Within GFN1-xTB (tight binding), ω-niobium metal (P6/mmm) (-1.5% [1-100] uniaxial strain) is found to have an average volume per atom of 19.8 Å³/atom. Measurements on unstrained Nb (Im-3m) find a volume of 18.07 Å³/atom (diffraction).
CsGeP (P3m1) was studied in PET-OMat-S+D3(BJ) (machine-learned potential), where its E_form equals -0.25 eV atom⁻¹.
Within DFT-r2SCAN, Al3PdY3Si2 (P-62m) is found to have a lattice constant a of 6.873 Å, a unit cell dimension c of 4.263 Å, a calculated density of 4.859 g/cm^3 and an average nearest-neighbor distance ⟨dNN⟩ of 2.747 Å.
Within DFT-PBEsol, In2BaTeSe3 (C2) (under biaxial strain of -1% in the (100) plane) is found to have a minimum optical phonon frequency ω_min at the Γ point (imaginary modes negative) of 28.96 cm-1, a mean high-frequency relative permittivity of 7.600 and a long-wavelength index of refraction (isotropic average) of 2.757.
Within DFT (LDA), InCo2Ta (Fm-3m) (constrained to the TaRu2In lattice) is found to have a density of states N(E) averaged over approximately EF ± 0.2 eV of 0.699 states/eV per atom, a mean Fermi velocity ⟨vF⟩ of 2.276 10⁵ m/s, a spin polarisation in the vicinity of the Fermi level of -12.34 % and a largest single-site spin moment (m_max) of 0.945 μ_B.
Within DFT-HSE06, CdSiO3 (cadmium metasilicate) (R-3) is found to have a calculated electronic band gap of 4.13 eV. When CdSiO3 (P21/c) is measured, the band gap is 5.1 eV (powder, 10 K, synchrotron UV-VUV luminescence excitation edge).
Within PET-MAD-S 1.6 (machine-learned potential), Cd2HgZnSe4 (P-4m2) (remark: without LO-TO splitting) is found to have a maximum zone-center phonon frequency (no LO-TO splitting) of 204 cm-1.
NbZr2 (P6/mmm) (on the lattice of HfZr2) was studied in DFT-HSE06 (remark: without LO-TO splitting), where its maximum zone-center phonon frequency (no LO-TO splitting) equals 146 cm-1.
Within r²SCAN+rVV10, TiTaSi (P-62m) is found to have an average volume per atom of 15.5 Å³/atom.
Within DFT-PBEsol, LiNa2AsSe4 (I-4) is found to have an electron band mass of 1.03 mₑ.
FeCs2GeTe4 (I-42m) was studied in DFT (LDA), where its average volume per atom equals 34.5 Å³/atom.
vacancy-ordered double perovskite cesium tin(IV) bromide was studied in DFT-HSE06, where its calculated minimum direct band gap equals 2.731 eV.
InRh2Co (Fm-3m) was studied in DFT-HSE06 (remark: without LO-TO splitting), where its maximum zone-center phonon frequency (no LO-TO splitting) equals 206 cm-1.
InVO2 (R-3m) was studied in DFT-r2SCAN (remark: doubtful: the cells may be in different spin or electronic states, so their differences needn't come from the stated change), where its minimum optical phonon frequency ω_min at the Γ point (imaginary modes negative) equals 62.20 cm-1.
Within PET-OMat-S (machine-learned potential), Na3Ca3AsSb2 (P-62m) is found to have a largest normal-mode wavenumber at the simulation cell's Brillouin-zone center of 222.5 cm-1.
Within vdW-DF2, SbAlF6 (R-3) is found to have a stiffness matrix element C13 of 39.64 GPa, a stiffness matrix element C33 of 91.33 GPa, a stiffness matrix element C44 of 49.91 GPa, an isotropic Poisson ratio (VRH) of 0.249, a polycrystalline longitudinal sound velocity of 4.676 km/s and a transverse acoustic velocity vT in polycrystalline form of 2.703 km/s.
Within TM, TiAgCu4 (F-43m) (+4.5% shear strain between [001] and [110]) is found to have a calculated electronic band gap of 0.00 eV.
Within DFT-r2SCAN, PtV3Hf2 (R-3m) (uniaxially strained by +1.5% along [0001], zero transverse strain) is found to have an average nearest-neighbor distance ⟨dNN⟩ of 2.708 Å, a minimum first-shell distance around Hf of 2.985 Å and a longest Hf–X distance (X = first-shell neighbor) of 3.325 Å.
Ca3Na3P2Sb (P-62m) was studied in DFT-HSE06, where its electron band mass equals 0.21 mₑ.
Sn2Pb3S3Se2 (R3m) was studied in SevenNet-0 (machine-learned potential), where its E_form equals -0.50 eV atom⁻¹.
Within DFT-r2SCAN, ordered CdS0.25Se0.25Te0.5 (I-42m) (remark: without LO-TO splitting) is found to have a maximum zone-center phonon frequency (no LO-TO splitting) of 246 cm-1.
ordered Mg0.5Zn0.5Hf0.5Ti0.5N2 (P2/m) (under biaxial strain of -1.2% in the (001) plane) was studied in DFT-PBEsol (remark: without LO-TO splitting), where its maximum zone-center phonon frequency (no LO-TO splitting) equals 699 cm-1.
Within SOGGA, SrLiP (P4/nmm) is found to have an average volume per atom of 21.0 Å³/atom.
Within EAM (force field), TiAu4 (I4/m) (+1.5% uniaxial strain along [100], other dimensions held) is found to have a minimum optical phonon frequency ω_min at the Γ point (imaginary modes negative) of 67.83 cm-1.